First-principles data

Task: estimate the HSE result for a (001)-oriented surface of AlAg2 (C2/c) (9.2 Å thin film).
Answer: computed band gap 0.00 eV

Q: What does r²SCAN+SOC give for a (001)-oriented surface of ZrLaTe3 (C2/m) (9.4 Å thin film)?
A: The computed band gap is 0.00 eV.

Q: What does r²SCAN give for GaAg2Ca4 (R-3m)?
A: The computed band gap is 0.00 eV.

Task: estimate the HSE result for the (100) surface of Ag2GeTe3 (Imm2) (8.9 Å film).
Answer: computed band gap 1.04 eV
When bulk Ag2GeTe3 (phase not stated) is measured, the band gap is 0.25 eV (electrical).

Task: estimate the HSE result for a (101)-oriented surface of NbTaC2 (I41/amd) (8.0 Å thin film).
Answer: computed band gap 0.00 eV

Q: What does optB88-vdW give for the (11-20) surface of Ti4CuAl3 (R3m) (7.1 Å film)?
A: The computed band gap is 0.00 eV.

Task: estimate the HSE result for InCuSeS (Cc).
Answer: computed band gap 1.07 eV
In the lab, InCuSeS (alloy, I-42d) shows a band gap of 1.2 eV.

Q: What does HSE give for a (0001)-oriented surface of Cu3Ni2Mg (R-3m) (12.5 Å thin film)?
A: The computed band gap is 0.00 eV.

Task: estimate the HSE result for a (100)-oriented surface of Na5HCl4 (I4/mmm) (3.9 Å thin film).
Answer: computed band gap 4.56 eV

Q: What does HISS give for a (010)-oriented surface of ZrYSe3 (P21/m) (3.8 Å thin film)?
A: The computed band gap is 0.97 eV.

Q: What does HSE give for a (110)-oriented surface of Ni5Si2 (Cccm) (10.0 Å thin film)?
A: The computed band gap is 0.00 eV.

Q: What does HSE give for a (11-20)-oriented surface of GaTi4GeN2 (P-6m2) (6.0 Å thin film)?
A: The computed band gap is 0.00 eV.

Task: estimate the HSEsol result for ZnHfO3 (R-3).
Answer: computed band gap 5.68 eV

Q: What does HSE give for La3As2S (P-3m1)?
A: The computed band gap is 0.00 eV.

Task: estimate the HSE result for AuMgBaGe2 (F222).
Answer: computed band gap 0.00 eV

Q: What does GGA-PBEsol give for a (110)-oriented surface of Cu2Pt3W (P4/mmm) (5.9 Å thin film)?
A: The computed band gap is 0.00 eV.

Task: estimate the r²SCAN+rVV10 result for a (001)-oriented surface of CoV11 (Immm) (6.1 Å thin film).
Answer: computed band gap 0.00 eV

Q: What does HSE give for a (100) surface slab of TiZrAs (≈8 Å thick, Ti → Ta substitution at the outermost Ti sites)?
A: The computed band gap is 0.00 eV.

Q: What does HSE give for SnHgCa (P63mc)?
A: The computed band gap is 0.00 eV.

Q: What does HSE give for a (100) film of CaMg2Cu4 (about 8 Å thick (on the ordered crystal's own axes), with Ag for the outermost Cu)?
A: The computed band gap is 0.00 eV.

Task: estimate the CAM-B3LYP result for In2AsSb (I-42d).
Answer: computed band gap 2.27 eV
In the lab, InAs0.50Sb0.50 (alloy, zinc blende, F-43m) shows a band gap of 0.11 eV (film, 5 K, magneto-infrared transmission).

Task: estimate the HSE result for AlIn4As3Sb2 (Cm).
Answer: computed band gap 0.00 eV

Task: estimate the GGA-PBEsol result for a (001)-oriented surface of GaInTe3 (P21/c) (16.6 Å thin film).
Answer: computed band gap 0.60 eV

Task: estimate the GGA-PBEsol result for a (11-20)-oriented surface of In4P3Sb (R3m) (10.7 Å thin film).
Answer: computed band gap 0.73 eV

Task: estimate the HSE12 result for a (010)-oriented surface of beta-SrHN (9.7 Å thin film).
Answer: computed band gap 2.17 eV

Task: estimate the HSE result for VZrGe (I4/mmm).
Answer: computed band gap 0.00 eV

Q: What does r²SCAN give for sodium scandium diphosphate (NaScP2O7) (C2)?
A: The computed band gap is 5.48 eV.

Q: What does r²SCAN give for the (110) surface of B2PAs (I-42d) (11.5 Å film)?
A: The computed band gap is 0.46 eV.

Task: estimate the HSE result for a (100)-oriented surface of Cu2Y3Mg4 (C2/m) (7.7 Å thin film).
Answer: computed band gap 0.00 eV

Task: estimate the LDA result for Ir2RuZr (P4/mmm).
Answer: computed band gap 0.00 eV

Q: What does GGA-PBEsol give for Ga3InAs4 (Amm2) (remark: doubtful: the gap is so narrow that the bands may be crossed or inverted)?
A: The computed band gap is 0.09 eV.
In experiments on In0.25Ga0.75As (alloy, F-43m), the band gap is 1.18 eV (film, strained on GaAs, optical measurement).

Task: estimate the LDA+U+SOC result for Au2EuGe2 (I4/mmm).
Answer: computed band gap 0.00 eV